DFT results

## PbO2 (Pnma), +1.5% biaxial strain in the (010) plane
DFT (r2SCAN) results
cell volume per atom: 13.7 Å^3/atom
lab value: unstrained PbO2 (P42/mnm): volume 13.87 Å³/atom (diffraction)

## ZrSeTe (I212121), +1% uniaxial strain along [010]
M06-2X results
calculated smallest direct gap: 4.234 eV
median of the optical transition energies: 6.889 eV

## CsSbF4 (C2)
DFT (r2SCAN) results
E_form: -2.75 eV atom⁻¹

## C₃H₆N₈O₆ (No. 2), P = 2 GPa
HSE06+D3(BJ) results
lowest zone-centre optic mode frequency (negative when imaginary): 43.43 1/cm

## In₆Te₂Se₃S (No. 156)
rev-vdW-DF2 results
lowest zone-centre optic mode frequency (negative when imaginary): 16.87 1/cm

## PbVO₂ (No. 166), up-up-down-down spin configuration
DFT (r2SCAN) results
remark: doubtful
energy relative to the ferromagnetically initialized solution: -25.95 meV per V atom

## Mo₃TaS₇Se (No. 156)
HSE06+D3(BJ) results
D(E) averaged from about 0.4 eV below to about 0.4 eV above E_F: 0.151 states/eV per atom

## Y₅C (No. 166), under uniaxial strain of +2.4% in the [1-100] direction
DFT (r2SCAN) results
lattice constant a: 3.660 Å
lattice parameter c: 45.32 Å
ρ: 4.398 g/cm³
⟨d_NN⟩: 3.022 Å
shortest C–neighbor distance in the first coordination shell: 2.476 Å
maximum distance from C to its first-shell neighbors: 2.517 Å

## Fe₂NbV₃ (No. 123)
DFT (r2SCAN) results
remark: doubtful
D(E) averaged from about 0.2 eV below to about 0.2 eV above E_F: 0.767 states/eV per atom
near-E_F spin polarization: 22.27 %
maximum spin magnetic moment on a single atom: 2.549 μB

## Hf5Ge3 (P63/mcm), -0.5% biaxial strain in the (0001) plane
PET-OMat-S (machine-learned potential) results
cell volume per atom: 19.1 Å^3/atom

## ZnGeSi₂N₄ (No. 82)
DFT (LDA) results
D(E) averaged from about 0.2 eV below to about 0.2 eV above E_F: 0.099 states/eV per atom

## Ga₂Au₂Sr (No. 70), in the SrRh₂Ga₂ lattice
DFT (r2SCAN) results
⟨d_NN⟩: 2.612 Å
average Au-site bond length (4 nearest neighbors): 2.515 Å

## TaCs₂OI₅ (No. 107)
WC results
average electron effective mass: 0.93 m₀

## InCsTe₂ (No. 40)
TPSS results
average electron effective mass: 0.83 m₀

## C₈H₁₂P₄ (No. 2)
HSE06+D3 results
remark: doubtful
direction-averaged hole mass m_h (harmonic mean): 1.325 m₀

## ZnSnCl6 (R-3)
HSE06+BSE results
binding energy E_b of the lowest-energy direct exciton: 0.520 eV
E_X (lowest bright state): 2.642 eV
index of refraction n at a wavelength of 589 nm accounting for electron-hole attraction: 2.246